Simulation summary

We ran r2SCAN on La2Rh3Zn in R-3m, no. 166 and found that its lattice constant a is 5.736 Å and its lattice constant c is 11.95 Å.

When Li substituting for Ag in hcp Ag in P63/mmc (2.78% Li) is calculated with r2SCAN, the lattice constant a is 2.896 Å, the lattice constant c is 4.758 Å, the mean distance from the doped site to its 12 nearest neighbours is 2.883 Å and the change in volume per atom is -0.309 %.

When Zr2Ni2Sn in P4_2/mnm, no. 136 is calculated with r2SCAN, the lattice constant a is 7.065 Å and the lattice constant c is 6.825 Å. When Zr2Ni2Sn (P42/mnm) is measured, a = 7.032, c = 6.801 Å (single crystal, single-crystal X-ray diffraction).

We ran HSE06 on AgInSe2O8 in C2/m, no. 12 and found that its lattice constant a is 8.635 Å, its lattice constant b is 5.600 Å and its lattice constant c is 7.755 Å.

We ran r2SCAN on the Sn_Al defect in YSc2AlO6 in R3, no. 146 (1 in every 4 substituted) and found that its lattice constant a is 5.373 Å, its lattice constant c is 14.19 Å, its mean distance from the doped site to its 6 nearest neighbours is 2.208 Å and its change in volume per atom is 2.836 %.

We ran r2SCAN on Mn3Co2Pt2Ni5 in Pm, no. 6 and found that its lattice constant a is 5.181 Å, its lattice constant b is 3.678 Å and its lattice constant c is 8.113 Å.

When the Mn_V defect in Ti4VGe3 in C2/c, no. 15 (1 in every 4 substituted) is calculated with r2SCAN, the lattice constant a is 11.07 Å, the lattice constant b is 9.885 Å, the lattice constant c is 4.985 Å, the mean distance from the doped site to its 6 nearest neighbours is 2.486 Å and the change in volume per atom is -0.868 %.

When Ca2PtO4 in Pbam, no. 55 is calculated with HSE06, the lattice constant a is 5.719 Å, the lattice constant b is 9.544 Å and the lattice constant c is 3.205 Å.

When Hf2Ni in I4/mcm, no. 140 is calculated with r2SCAN, the lattice constant a is 6.362 Å, the lattice constant c is 5.228 Å, the density is 13.05 g/cm³, the mean distance to the nearest neighbour is 2.679 Å and the mean distance from Ni to its 10 nearest neighbours is 2.692 Å. In the lab, Hf2Ni (I4/mcm) shows a = 6.405, c = 5.252 Å.

When Zn substituting for Mg in Ba2MgAu in R3m (1 in 7) is calculated with r2SCAN, the lattice constant a is 4.774 Å, the lattice constant c is 25.75 Å, the mean distance from the doped site to its 3 nearest neighbours is 2.715 Å and the change in volume per atom is -1.087 %.

We ran r2SCAN on the Cl_N defect (site 4 of 7) in Ta2Nb3V2N7 in P3m1, no. 156 (with 4.76% chlorine) and found that its lattice constant a is 2.921 Å, its lattice constant c is 19.83 Å, its mean distance from the doped site to its 6 nearest neighbours is 2.330 Å and its change in volume per atom is 2.167 %.

When Y6BSe3S2 in C2/m is calculated with r2SCAN, the lattice constant a is 6.863 Å, the lattice constant b is 11.88 Å, the lattice constant c is 6.984 Å, the density is 5.217 g/cm³, the mean distance to the nearest neighbour is 2.696 Å and the β of the conventional cell is 109.0 °.